## InAlAsSb (R3m), P = 0.5 GPa
GGA-PBE results
atomic volume: 29.3 Å3/atom

## ZrTiN2O (Cc), -2% biaxial strain parallel to (001)
PET-OMAD-S+D3(BJ) (machine-learned potential) results
atomic volume: 10.9 Å3/atom

## intermetallic Ni3Cu3Sn2 (Amm2), +1.5% biaxial strain parallel to (001)
GGA-PBEsol results
atomic volume: 13.3 Å3/atom

## zirconium molybdenum nitride (ZrMo2N3) (Immm)
r²SCAN results
atomic volume: 10.9 Å3/atom

## barium manganese antimonide (BaMnSb2) (I4/mmm), under uniaxial strain of -0.75% in the [110] direction
GGA-PBE results
atomic volume: 30.6 Å3/atom
experimental value: unstrained BaMnSb2 (I4/mmm): volume = 31.22 Å³/atom (diffraction)

## strontium titanium ruthenium oxide (Sr3TiRuO7) (I4mm), -3% biaxial strain parallel to (110)
GGA-PBEsol results
atomic volume: 12.2 Å3/atom

## intermetallic Ni6TlIn3 (P6_3/mmc)
GGA-PBE results
atomic volume: 15.7 Å3/atom

## CuHgSBr (Pmma), +1% biaxial strain parallel to (100)
GGA-PBE results
atomic volume: 25.4 Å3/atom
experimental value: unstrained CuHgSBr (Pmma): volume = 23.77 Å³/atom (diffraction)

## rutile VO2
MACE-MPA-0 (machine-learned potential) results
atomic volume: 10.3 Å3/atom
experimental value: volume = 9.77 Å³/atom (diffraction)

## cubic double perovskite Sr2MnWO6 (Fm-3m)
GGA-PBEsol results
remark: doubtful
atomic volume: 12.3 Å3/atom
experimental value: Sr2MnWO6 (P21/c): volume = 12.92 Å³/atom (diffraction)

## Co2CrGa Heusler alloy
PET-OMat-S (machine-learned potential) results
atomic volume: 11.7 Å3/atom
experimental value: volume = 12.23 Å³/atom (diffraction)

## rock-salt GaAs (Fm-3m)
GFN1-xTB (tight binding) results
atomic volume: 19.6 Å3/atom
experimental value: GaAs (F-43m): volume = 22.59 Å³/atom (diffraction)

## rhenium telluride (ReTe2) (Pnma)
r2SCAN+D3(BJ) results
atomic volume: 25.2 Å3/atom

## indium gold oxide (InAuO) (Cmme)
GGA-PBEsol results
atomic volume: 19.7 Å3/atom

## tantalum tungsten molybdenum phosphide (TaW2MoP4) (Pmm2), under uniaxial strain of +2% in the [100] direction
SevenNet-0 (machine-learned potential) results
atomic volume: 15.0 Å3/atom

## Li2Cu2NCl (Immm), +1% biaxial strain parallel to (010)
GGA-PBEsol results
atomic volume: 16.1 Å3/atom